Computed values

| compound | symmetry | method | remark | V/N [A^3/atom] | experiment |
|---|---|---|---|---|---|
| Sn₃NaK₃Se₈ | P4/nbm, No. 125 | DFT-PBEsol | - | 30 | - |
| SeO₂ | P4₂/mbc, No. 135 | DFT (r2SCAN) | - | 15 | volume = 14.58 Å³/atom (139 K, diffraction) |
| wurtzite MgTe | - | rev-vdW-DF2 | - | 34 | volume = 33.00 Å³/atom (diffraction) |
| ordered scheelite-type Mo₂FeBi₃O₁₂ | - | hybrid DFT (HSE06) | - | 14 | - |
| IrNb₃ | Pm3̄n, No. 223 | vdW-DF2 | - | 18 | volume = 16.89 Å³/atom (diffraction) |
| FeO | Fm-3m | r2SCAN+rVV10 | - | 9 | volume = 10.12 Å³/atom (298 K, diffraction) |
| columbite Nb₂MgO₆ | - | r2SCAN+D3 | - | 11 | volume = 11.31 Å³/atom (diffraction) |
| hexagonal perovskite Ta₄Ba₅O₁₅ | - | r2SCAN+rVV10 | - | 14 | volume = 14.29 Å³/atom (298 K, diffraction) |
| γ-Si₃N₄ | - | RPBE | - | 9 | Si3N4 (P63/m): volume = 10.39 Å³/atom (200 K, diffraction) |
| Tl2Te | C2/c | BLYP | it relaxed far from the starting structure | 44 | volume = 32.68 Å³/atom (293 K, diffraction) |
| InBiBa₂S₅ | Cmc2₁, No. 36 | BLYP | - | 30 | volume = 27.36 Å³/atom (293 K, diffraction) |
| hexagonal Mn5Si3 | P63/mcm | DFT-PBE | - | 12 | volume = 12.44 Å³/atom (diffraction) |
| AlV4S8 | F-43m | PBE+U | - | 19 | - |
| Ni₁₃Nd₃B₂ | P6/mmm, No. 191 | r2SCAN0 | - | 13 | volume = 13.14 Å³/atom (diffraction) |
| Ni₂Si | Pnma, No. 62 | optB88-vdW | - | 11 | volume = 10.87 Å³/atom (diffraction) |
| hcp Ru | P63/mmc | DFT (LDA) | - | 13 | volume = 13.55 Å³/atom (diffraction) |